DFT results

Calculations on HfPdCuGa2 (I-4m2, tetragonal) with DFT-PBEsol yield a volume of 15.7 Å³ per atom. With PET-OMAD-S (machine-learned potential), we obtain for CdPb3S2Se2 (Pmm2) a volume of 25.5 Å³ per atom. With DFT-PBEsol, we obtain for LaBiO2Se (P21/m, monoclinic) (uniaxial strain ε = -1.5% along [001]) a volume of 20.6 Å³ per atom. Calculations on Ta2O5 (Pmmn) (-2% biaxial strain in the (001) plane) with PET-OMat-S (machine-learned potential) yield a volume of 13.8 Å³ per atom. Experimentally, unstrained Ta2O5 (Pmmm) has a volume of 12.73 Å³/atom (diffraction). With DFT-HSE06, we obtain for ZrVRu2 (P4/mmm, tetragonal) a volume of 15.5 Å³ per atom. Calculations on ordered CdSe0.2Te0.8 (R-3m, rhombohedral) with DFT-PBEsol yield a volume of 26.0 Å³ per atom. Calculations on SnGe4Se6 (C2/m, monoclinic) with DFT-r2SCAN yield a volume of 24.6 Å³ per atom. Calculations on Ti3Si4C7 (R3m) with DFT-HSE06 yield a volume of 11.4 Å³ per atom. Calculations on KPN2 (Fd-3m, cubic) with DFT-HSE06 yield a volume of 12.7 Å³ per atom. With DFT-PBEsol, we obtain for HfZrCB (P4/mmm, tetragonal) a volume of 13.2 Å³ per atom. With DFT-r2SCAN, we obtain for Ca3Bi2 (P-3m1) (remark: doubtful: it relaxed to a cell whose proportions differ from the given one's by over 8%) a volume of 35.9 Å³ per atom. Calculations on Ge4Si3C (Pm) (-2.4% biaxial strain in the (100) plane) with SG4 yield a volume of 17.7 Å³ per atom. With DFT-PBEsol, we obtain for AgHg2InTe2Se2 (Fmm2, orthorhombic) a volume of 30.8 Å³ per atom. With PET-OMat-S (machine-learned potential), we obtain for ordered TiPTe0.5Se0.5 (Imm2, orthorhombic) a volume of 17.9 Å³ per atom. With DFT-HSE06, we obtain for ordered In0.4Al0.6As (I-4m2, tetragonal) (P = 4 GPa) a volume of 23.7 Å³ per atom. Calculations on ordered Mg0.2Cd0.8Te (R3m, rhombohedral) (uniaxial strain ε = +2.25% along [1-100]) with PET-MAD-S 1.6 (machine-learned potential) yield a volume of 35.1 Å³ per atom. Calculations on InBSb2 (P-4m2, tetragonal) (uniaxial strain ε = -0.8% along [001]) with PET-MAD-S 1.6 (machine-learned potential) yield a volume of 25.5 Å³ per atom. Calculations on TiSi3C4 (P3m1, trigonal) (uniaxial strain ε = +1.6% along [1-100]) with PET-OMat-S (machine-learned potential) yield a volume of 11.3 Å³ per atom. With SOGGA, we obtain for MgCd5S2Te4 (P3m1) a volume of 30.3 Å³ per atom. With DFT-r2SCAN, we obtain for RbNaS (P4/nmm, tetragonal) (uniaxial strain ε = +1% along [001]) a volume of 27.8 Å³ per atom. In the lab, unstrained RbNaS (P4/nmm) shows a volume of 27.78 Å³/atom (diffraction). Calculations on PbCdSn2Se4 (C2/m, monoclinic) with PET-OMat-S (machine-learned potential) yield a volume of 27.5 Å³ per atom. Calculations on rock-salt YN with DFT (LDA) yield a volume of 14.0 Å³ per atom. Experiment gives it a volume of 14.65 Å³/atom (diffraction). Calculations on ordered Ta0.5Nb0.5MoC (P3m1, trigonal) with TPSS yield a volume of 13.2 Å³ per atom. With DFT (LDA), we obtain for NbB4 (P63/mmc) a volume of 8.5 Å³ per atom. Calculations on AuGaSe2 (I-42d, tetragonal) with vdW-DF3-opt2 yield a volume of 24.9 Å³ per atom. Calculations on LiLu2RuO6 (P21/c, monoclinic) with DFT-r2SCAN yield a volume of 10.9 Å³ per atom. Calculations on MgPt5 (Cmmm, orthorhombic) with HISS yield a volume of 14.9 Å³ per atom. Calculations on WO3 (Pbcm, orthorhombic) (uniaxial strain ε = -0.75% along [100]) with DFT-PBEsol yield a volume of 13.9 Å³ per atom. Experimentally, unstrained WO3 (P21/c) has a volume of 13.24 Å³/atom (diffraction). Calculations on AlBN2 (Pmc21, orthorhombic) with PET-OMAD-S (machine-learned potential) yield a volume of 8.0 Å³ per atom. With DFT-r2SCAN, we obtain for Sc6As2PSe3 (C2/m, monoclinic) (uniaxial strain ε = -1.2% along [100]) a volume of 19.9 Å³ per atom. Calculations on VSiW (I4mm, tetragonal) with SevenNet-l3i5 (machine-learned potential) yield a volume of 13.9 Å³ per atom. With BEEF-vdW, we obtain for CaRhGa3 (I4mm, tetragonal) a volume of 20.1 Å³ per atom.